crystal & symmetry & case & experimental value & functional & result \\
\hline
Ge$_2$ICl$_3$ & Pm & - & - & hybrid DFT (HSE06) & calculated band gap 3.29 eV \\
PbGeF$_4$ & P4/nmm & - & - & the Bethe-Salpeter equation (on r2SCAN's bands) & binding energy of the lowest singlet exciton by the Bethe-Salpeter equation 0.696 eV; height of the first bright exciton above the lowest singlet 0.000 meV; total oscillator strength of the first bright exciton 5.69 per nm³; best-polarised oscillator strength of the first bright exciton 8.5 per nm³; height of the lowest singlet exciton above the lowest triplet 621.7 meV \\
SbCl$_3$ & Pnma & - & formation enthalpy -380 kJ/mol & r2SCAN+D3 & energy of formation -1.09 eV/atom \\
Ir2Pt & P-3m1 & - & - & DFT (r2SCAN) & density 22.03 g/cm³; energy above competing phases 20 meV/atom; cohesive energy 6.62 eV/atom; states at Fermi level 1.13 per eV per atom \\
Zn4Sb2O9 & P-3c1 & - & - & DFT (r2SCAN) & volume 10.9 Å³/atom \\
Tl$_4$SiO$_4$ & P4$_2$/n & - & - & DFT (r2SCAN) & mean electron mass 1.12 m_e \\
alpha-B$_2$O$_3$ & - & - & - & DFT (r2SCAN) & calculated least direct gap 7.58 eV \\
YScSn & Pnma & - & - & DFT (r2SCAN) & largest atomic moment 0.62 μB; magnetisation 0.27 T; size of the spin polarisation at Fermi level 5 %; lead of parallel spins over the best other order 34.2 meV per magnetic atom \\
CaO & - & temperature: 300, bands: hse06, carriers: holes, doping: 19 & - & perturbation theory (r2SCAN) & electronic permittivity, as AMSET was given it 3.5 \\
Ti$_2$Li$_2$CO$_2$ & R$\bar{3}$m & - & - & PET-OMAD, Reuss's bound at 300 K (on a structure that the potential relaxed and DFT didn't) & Reuss bulk modulus at 300 K by a learned potential 110 GPa \\
Zn$_5$Li$_4$Si$_3$ & P$\bar{6}$m2 & wavelength: 633, thickness: 10 & - & PBEsol, from the optical spectrum & plasma energy of the free electrons 5.50 eV \\
RbBiHf2O6 & R3 & - & - & DFT (r2SCAN) & volume 14.5 Å³/atom \\
AlRhCaSi$_2$ & P4/nmm & - & - & DFT (PBE) & density 4.19 g/cm³; energy above competing phases 36 meV/atom; cohesive energy 4.66 eV/atom; states at Fermi level 0.41 per eV per atom \\
Bi$_2$Te$_3$ & R3m & - & Bi2Te3 (R-3m): formation enthalpy -17.9 kcal/mol (298 K, EMF) & rev-vdW-DF2 & energy of formation -0.22 eV/atom \\
HgPbBr$_4$ & C2/m & - & - & DFT (r2SCAN) & density-of-states mass of the electrons 0.59 mₑ; electron mass in the lightest direction 0.41 mₑ; electron mass in the heaviest direction 1.02 mₑ; electrons' distance to the next band at their edge 1.75 eV; density-of-states mass of the holes 1.55 mₑ; hole mass in the lightest direction 0.94 mₑ \\
Rb3TaS4 & Pnma & - & - & DD-r2SCANH with spin-orbit coupling & excess of the least direct gap over the band gap by DD-r2SCANH 0.00 eV \\
Pb2BrCl3 & P-4m2 & - & - & DFT (r2SCAN) & volume 29.9 Å³/atom \\
ScAlSe3 & Ama2 & - & - & HSE06+D3 & calculated band gap 2.32 eV \\
AlB2-type VB$_2$ & - & - & volume 7.93 Å³/atom (295 K, diffraction) & DFT (r2SCAN) & volume 7.8 Å³/atom \\
α-MoO$_3$ & - & - & volume 12.69 Å³/atom (diffraction) & DFT (r2SCAN) & volume 13.0 Å³/atom \\
TiUK$_2$O$_6$ & Fm$\bar{3}$m & - & - & DFT (r2SCAN) & net moment 0.00 μB/atom \\
TaAgO$_3$ & Pm$\bar{3}$m & - & - & r2SCAN+rVV10 & hole mass in the heaviest direction 1.921 mₑ; holes' distance to the next band at their edge 0.52 eV; complexity factor of the electrons 0.9 \\
MgPt2Be & P4/mmm & - & - & DFT (r2SCAN) & energy of formation -0.85 eV/atom \\
BiSbSe$_2$I$_2$ & P2$_1$/m & - & - & r2SCAN, of the electrons alone & birefringence 0.779; refractive index 3.081 \\